{"compound": "Sb₂Se₂Te", "system": "freestanding sheet", "method": "DFT-HSE06", "remark": "doubtful", "ionization energy [eV]": 5.14}
{"compound": "PtSSe", "system": "freestanding sheet, parallel-stacked bilayer, S on top of Pt", "method": "DFT-PBE", "theoretical smallest direct gap [eV]": 1.151}
{"compound": "BiSbSe2Te", "system": "sheet, two layers, parallel, Se over Sb", "method": "DFT (LDA)", "remark": "doubtful: it includes the strain energy of another functional's geometry", "binding energy of the two layers [J/m²]": 0.218}
{"compound": "Sc2In", "space_group": "P63/mmc", "method": "DFT-PBE", "volume [Å³/atom]": 23.1}
{"compound": "Bi2SeTe2", "system": "sheet, two layers, parallel, Te over Se", "method": "HSEsol", "remark": "doubtful", "ionization energy [eV]": 6.20}
{"compound": "WS2", "system": "sheet, two layers, parallel, S over W", "method": "PBEsol0", "theoretical band gap [eV]": 2.56}
{"compound": "orthorhombic ordered Ta₀.₅Nb₀.₅C", "space_group": "Pmm2, orthorhombic", "method": "DFT-r2SCAN", "formation energy [eV/atom]": -0.27}
{"compound": "anatase (O₂Ti)", "method": "DFT (LDA)", "mean electronic relative permittivity": 6.749, "long-wavelength refractive index (mean over directions)": 2.598, "birefringence (extraordinary less ordinary index)": -0.118, "expt.": "electronic permittivity 6.25 (anatase, single crystal, from square of refractive index), refractive index 2.55 (anatase, in air), size of the birefringence 0.073 (anatase, at 589 nm, uniaxial negative)"}
{"compound": "orthorhombic ordered NiGe₀.₅Si₀.₅", "space_group": "Pmc2₁, orthorhombic", "method": "PET-OMat-S (machine-learned potential)", "shear modulus (Hill average) [GPa]": 55.97, "Young's modulus (Hill average) [GPa]": 149.1, "highest zone-centre vibration of the computed cell [cm⁻¹]": 362.5}
{"compound": "gallium antimonide (GaSb)", "system": "freestanding sheet, parallel-stacked bilayer, Sb on top of Ga", "method": "DFT (LDA)", "density of states within about 0.2 eV of the Fermi level [states/eV per atom]": 0.397, "binding energy of the two layers [J/m²]": 0.305}
{"compound": "LaLu2AlO6", "space_group": "R3", "method": "HSE06@PBE", "theoretical band gap [eV]": 5.86}
{"compound": "orthorhombic TaRuRhCo intermetallic", "space_group": "Pmmm, orthorhombic", "method": "DFT (LDA)", "remark": "doubtful: it includes the strain energy of another functional's geometry", "formation energy [eV/atom]": -0.35}
{"compound": "CdBr2", "system": "sheet, two layers, turned 180°, Br over Br", "method": "rev-vdW-DF2", "binding energy of the two layers [J/m²]": 0.121}
{"compound": "NiSi2", "space_group": "Fm-3m", "method": "DFT-PBEsol", "density of states within about 0.4 eV of the Fermi level [states/eV per atom]": 0.292}
{"compound": "monoclinic hafnium zirconium tantalum sulfide (HfZrTa₂S₈)", "space_group": "P2/m, monoclinic", "method": "DFT (LDA)", "remark": "doubtful: it includes the strain energy of another functional's geometry", "formation energy [eV/atom]": -1.43}
{"compound": "indium sulfide (InS)", "system": "freestanding sheet, double layer, 180° relative rotation, S facing a hollow of the other layer", "method": "PBE+D3(BJ)", "electron affinity [eV]": 4.74}
{"compound": "trigonal europium cadmium antimonide (EuCd₂Sb₂)", "space_group": "P-3m1, trigonal", "method": "DFT (LDA)", "net magnetic moment [μB/atom]": 1.39, "expt.": "saturation moment per atom 1.4 μB (trigonal, single crystal, in a saturating field, 2 K, isothermal magnetisation)"}
{"compound": "indium telluride (InTe)", "system": "freestanding sheet, bilayer, parallel stacking, Te over Te", "method": "DFT-HSE06", "theoretical band gap [eV]": 1.86}
{"compound": "tetragonal AgPb intermetallic", "space_group": "P4/mmm, tetragonal", "system": "superlattice period 1 + 1", "method": "DFT-PBEsol", "resistivity times mean free path, ρλ (along c) [10⁻¹⁶ Ω m²]": 10.49}
{"compound": "Ca2TeSe", "space_group": "P4/nmm", "system": "4 + 4 superlattice", "method": "DFT-PBEsol", "hole mass (harmonic mean over directions) [m_e]": 0.367}
{"compound": "Bi₂GeTe₄", "system": "freestanding sheet, two stacked monolayers, same orientation, tellurium above deeper-lying tellurium", "method": "DFT-PBE", "ionization energy [eV]": 4.63}
{"compound": "TaWMo2As2P2", "space_group": "Pm", "system": "1 + 1 superlattice", "method": "DFT-PBEsol", "remark": "doubtful: it includes the strain energy of another functional's geometry", "formation energy [eV/atom]": -0.51}
{"compound": "NbW", "space_group": "P4/nmm", "system": "2 + 2 superlattice", "method": "DFT-PBE", "volume [Å³/atom]": 17.0}
{"compound": "Al", "method": "LAK", "density of states within about 0.4 eV of the Fermi level [states/eV per atom]": 0.341, "Drude plasma energy (mean over directions) [eV]": 12.33, "resistivity times mean free path, ρλ (mean over directions) [10⁻¹⁶ Ω m²]": 5.467, "expt.": "plasma energy 15 eV, product of resistivity and mean free path 7.6 10⁻¹⁶ Ω m² (single crystal, by Fuchs' model, residual resistivity against thickness)"}
{"compound": "SeTe₂Y₂", "system": "freestanding sheet, parallel-stacked bilayer, Te on top of Y", "method": "PBE+D3(BJ)", "binding energy of the two layers [J/m²]": 0.334}
{"compound": "tetragonal AsCCsLuSc", "space_group": "P4mm, tetragonal", "system": "superlattice period 1 + 1", "method": "DFT-PBEsol", "theoretical band gap [eV]": 0.53}
{"compound": "Cr₂S₂Se", "system": "freestanding sheet, two monolayers stacked with a 180° twist, sulfur above chromium", "method": "LDA (VWN)", "density of states within about 0.2 eV of the Fermi level [states/eV per atom]": 0.756, "spin polarisation near the Fermi level [%]": 24.50, "largest spin moment on one atom [μB]": 1.868}
{"compound": "trigonal AlAs₂Ga₂InN₂", "space_group": "P3m1, trigonal", "system": "superlattice period 3 + 3", "method": "rSCAN", "remark": "doubtful: differences from other cells or methods may come from unequal k-meshes, smearings or other settings", "density of states within about 0.4 eV of the Fermi level [states/eV per atom]": 0.216}
{"compound": "monoclinic Cd₂MgSeTe₃Zn", "space_group": "Pm, monoclinic", "system": "superlattice period 1 + 1", "method": "DFT-PBEsol", "mean electron effective mass [m_e]": 0.08}
{"compound": "HfGeZr2O8", "space_group": "P1", "system": "2 + 2 superlattice", "method": "DFT-PBEsol", "mean electron effective mass [m_e]": 1.61}
{"compound": "trigonal AsMgPV", "space_group": "P-3m1, trigonal", "system": "superlattice period 4 + 4", "method": "DFT-PBE", "volume [Å³/atom]": 17.1}
{"compound": "MgZnCd2Te4", "space_group": "Pmm2", "system": "1 + 1 superlattice", "method": "PET-OMat-S (machine-learned potential)", "volume [Å³/atom]": 34.1}